Computed values

| compound | symmetry | case | theory | remark | ω_max(Γ) [1/cm] | expt. |
|---|---|---|---|---|---|---|
| Mn3Rh | Pm-3m | +0.75% biaxial strain in the (001) plane | MACE-MPA-0 (machine-learned potential) | without LO-TO splitting | 180 | - |
| MgB2C2 | Pnnm, #58 | under +5.4% shear between [010] and [001] | r²SCAN+D3(BJ)-ATM | without LO-TO splitting | 1173 | - |
| Al5PAsSb3 | R3m, #160 | - | PET-OMat-S (machine-learned potential) | without LO-TO splitting | 412 | - |
| TiCu2 | P6/mmm, #191 | - | PET-OMAD-S (machine-learned potential) | without LO-TO splitting | 243 | - |
| alpha-N | Pa-3 | at 2 GPa | rVV10 | without LO-TO splitting | 2328 | N2 (Pa-3) at ambient pressure: highest zone-centre phonon = 2328 cm⁻¹ (Raman) |
| La2NiP2 | I4/mmm, #139 | (100)-plane biaxial strain: +3%, cell clamped out of plane | r2SCAN | without LO-TO splitting | 379 | - |
| WPt2In | P4/mmm | - | PBEsol | without LO-TO splitting | 162 | - |
| Li2CdI4 | I-42m | - | PET-OMat-S (machine-learned potential) | without LO-TO splitting | 267 | - |
| Li2LuBiTe4 | P2/m, #10 | - | PET-OMAD-S (machine-learned potential) | without LO-TO splitting | 210 | - |
| CuAu-ordered copper indium sulfide | P-4m2, #115 | +3% equibiaxial strain in (110) | r2SCAN | without LO-TO splitting | 298 | unstrained CuInS2 (I-42d): highest zone-centre phonon = 328 cm⁻¹ (infrared spectroscopy) |
| WSi3C4 | Amm2, #38 | -4.5% equibiaxial strain in (001) | GFN1-xTB (tight binding) | without LO-TO splitting | 812 | - |
| Sc2SbAs | R-3m, #166 | - | r2SCAN | without LO-TO splitting | 261 | - |